First-principles data

- monoclinic Zn₄Sr₃Si₂ in #12, pressurized to 6 GPa: OFR2 mean density of states in a window of roughly ±0.2 eV centred on E_F 0.399 states/eV per atom
- monoclinic Pb₂Fe₂Ca₂C in #12: r²SCAN mean density of states in a window of roughly ±0.2 eV centred on E_F 0.512 states/eV per atom
- rhombohedral TiSHCl in #160, under biaxial strain of +1.6% in the (0001) plane: r2SCAN+D3(BJ) m_e* 2.03 m₀
- Rb2O in R-3m: HSE06 V/N 32 Å^3/atom [observed: Rb2O (Fm-3m): volume = 25.52 Å³/atom (diffraction)]
- trigonal H₂CoO₂ in #164: HSE06 maximum spin magnetic moment on a single atom 2.744 μB
- PbHg2MgTe4 in R3m: r²SCAN m_e* 0.11 m₀
- trigonal Au₂Pd₂AgNi in #156: SCAN+rVV10 mean density of states in a window of roughly ±0.2 eV centred on E_F 0.792 states/eV per atom, maximum spin magnetic moment on a single atom 0.690 μB
- trigonal In₂CuAu₃ in #156: r²SCAN (remark: doubtful: it includes the strain energy of another functional's geometry) formation energy from the elements 0.0 eV atom⁻¹